{"compound": "LiCaTiH6", "space_group": "F-43m", "system": "with the lattice vectors of LiSrTiH6", "method": "GGA-PBE", "theoretical bandgap energy [eV]": 0.00}
{"compound": "Li2MgC2O6", "space_group": "R-3", "method": "HSE", "theoretical bandgap energy [eV]": 6.54}
{"compound": "tetragonal perovskite PbTiO3", "system": "uniaxially strained by +1.6% along [001], zero transverse strain", "method": "GW (G₀W₀@PBE)", "remark": "doubtful: the step to a band edge, which was taken from another method's bands, may not hold here", "theoretical bandgap energy [eV]": 3.83}
{"compound": "BaSrTi2O6", "space_group": "Cm", "experimental value": "Ba0.5Sr0.5TiO3 (alloy, Pm-3m): optical gap = 3.05 eV (film, spin-coated at 5500 rpm on Si(100), annealed 850 C, reflectance Tauc plot)", "method": "GGA-PBE", "theoretical bandgap energy [eV]": 2.33}
{"compound": "ordered MoSe0.75Te1.25", "space_group": "Pm", "method": "DFT-LDA", "theoretical bandgap energy [eV]": 0.00}
{"compound": "W2C", "space_group": "Pnnm", "experimental value": "W2C (orthorhombic, Pbcn): band gap = 0 eV (metallic, no gap)", "method": "r2SCAN+SOC", "theoretical bandgap energy [eV]": 0.00}
{"compound": "CdBe2Te3", "space_group": "C222", "method": "AM05", "theoretical bandgap energy [eV]": 0.65}
{"compound": "ScPb2TaO6", "space_group": "Amm2", "method": "PBEsol0", "theoretical bandgap energy [eV]": 4.47}
{"compound": "CoCuSbP", "space_group": "P3m1", "system": "+2% biaxial strain in (11-20), no Poisson relaxation", "method": "GGA-PBE", "theoretical bandgap energy [eV]": 0.00}
{"compound": "CsSnBrI2 perovskite", "space_group": "P4/mmm", "experimental value": "CsSnBrI2 (phase not stated): optical gap = 1.37 eV (Tauc plot)", "method": "GW (G₀W₀@LDA)", "theoretical bandgap energy [eV]": 0.95}
{"compound": "ordered CdSe0.8Te0.2", "space_group": "I-4m2", "experimental value": "CdSe0.8Te0.2 (alloy, P63mc): band gap = 1.56 eV (film, optical absorption)", "method": "HSE", "theoretical bandgap energy [eV]": 1.39}
{"compound": "α-Ga2O3", "space_group": "R-3c", "experimental value": "band gap = 5.1 eV (α, corundum)", "method": "revPBE", "theoretical bandgap energy [eV]": 2.91}
{"compound": "RbLiTaNbO6", "space_group": "R3", "system": "on the lattice of KLiTaNbO6", "method": "HSE", "theoretical bandgap energy [eV]": 4.00}
{"compound": "MgZrOs2C4", "space_group": "P4mm", "method": "PW91", "theoretical bandgap energy [eV]": 0.00}
{"compound": "Ir2Ni6GeSi7", "space_group": "Pm", "method": "r²SCAN", "theoretical bandgap energy [eV]": 0.00}
{"compound": "LiAgClBr", "space_group": "P4/mmm", "system": "-2.4% biaxial strain in the (100) plane", "method": "GGA-PBEsol", "theoretical bandgap energy [eV]": 0.76}
{"compound": "Cd2MgSe3", "space_group": "P3m1", "system": "+4.5% [1-100] uniaxial strain", "method": "r2SCAN0", "theoretical bandgap energy [eV]": 2.84}
{"compound": "CaI2", "space_group": "Pnnm", "system": "+1.6% [010] uniaxial strain", "experimental value": "unstrained CaI2 (P-3m1): band gap = 6.0 eV", "method": "HSE06@PBE", "theoretical bandgap energy [eV]": 4.58}
{"compound": "PtSe2", "system": "sheet", "method": "HSE", "theoretical bandgap energy [eV]": 1.98}
{"compound": "TaNb6C7", "space_group": "R-3m", "system": "with the lattice vectors of TaNb6N7", "method": "vdW-DF-C09", "theoretical bandgap energy [eV]": 0.00}
{"compound": "TiO2", "space_group": "P6422", "system": "-2% biaxial strain in the (0001) plane", "experimental value": "unstrained TiO2 (phase not stated): band gap = 3.2 eV (pure)", "method": "GGA-PBEsol", "theoretical bandgap energy [eV]": 3.46}
{"compound": "MgCd3Zn2O6", "space_group": "Cm", "system": "biaxial ε_∥ = +0.8%, (001) plane", "method": "PBEsol+U", "theoretical bandgap energy [eV]": 0.43}
{"compound": "InS", "system": "2D slab, -2.4% uniaxial strain along the shortest lattice vector", "method": "HSE", "theoretical bandgap energy [eV]": 2.99}
{"compound": "HfPtS4", "space_group": "P2/m", "system": "-3.6% biaxial strain in the (100) plane", "method": "GGA-PBE", "theoretical bandgap energy [eV]": 0.53}
{"compound": "ordered Ge0.5Sn0.5C", "space_group": "P-6m2", "method": "PBE0", "theoretical bandgap energy [eV]": 2.17}
{"compound": "WMoSe2Te2", "space_group": "P-6m2", "system": "biaxial ε_∥ = +0.5%, (0001) plane", "method": "rev-vdW-DF2", "theoretical bandgap energy [eV]": 0.72}
{"compound": "SnCdSSe", "space_group": "R3m", "method": "HSE06@PBE", "theoretical bandgap energy [eV]": 1.05}
{"compound": "MoReS2Se2", "space_group": "P-6m2", "method": "optB86b-vdW", "theoretical bandgap energy [eV]": 0.00}
{"compound": "CoRu3Ni2Si3", "space_group": "I-4m2", "method": "GGA-PBEsol", "theoretical bandgap energy [eV]": 0.00}
{"compound": "ordered Ge0.5Sn0.5O2", "space_group": "P-3m1", "system": "2 GPa", "method": "HSE06@PBE", "theoretical bandgap energy [eV]": 3.35}
{"compound": "CoNiGeSi", "space_group": "P2_1/m", "system": "biaxial ε_∥ = -2%, (010) plane", "method": "GGA-PBE", "theoretical bandgap energy [eV]": 0.00}
{"compound": "Sr3O2Se", "space_group": "P-3m1", "method": "HSEsol", "theoretical bandgap energy [eV]": 2.53}